Experiment gives BiSeI (Pnma) a volume of 32.34 Å³/atom (293 K, diffraction). We ran HSE06+D3(BJ) on BiSeI in P63mc and found that its average volume per atom is 32.5 Å3/atom.
We ran rev-vdW-DF2 on a two-dimensional crystal of Bi2 Po2 S1 (2L, parallel orientation, Po eclipsing Po) and found that its theoretical lowest direct band-gap energy E_dir is 0.574 eV.
When ordered Ta0.5Nb0.5Cr2 in F-43m is calculated with WC, the theoretical Eg is 0.00 eV.
When Ag1 Au1 Ba2 F2 O4 Sr2 in C2/m ((4+4) SL) is calculated with HSE06, the mean separation ⟨d⟩ between barium and its 3 closest neighbors is 2.514 angstrom and the mean separation ⟨d⟩ between strontium and its 3 closest neighbors is 2.388 angstrom.
We ran LAK on ordered Ta0.5Nb0.5Ir3 in P-6m2 ((1+1) SL) and found that its theoretical Eg is 0.00 eV.
When MgZrCo2Ni2 in P-4m2 (2 + 2 superlattice) is calculated with PBEsol+DMFT, the theoretical Eg is 0.00 eV.
We ran r2SCAN+rVV10 on Mo1 Se2 Te2 Ti1 in P3m1 and found that its theoretical Eg is 0.00 eV.
When As1 Cs1 Zn1 in P63/mmc is calculated with SCAN+rVV10, the ΔEf is -0.52 eV atom⁻¹.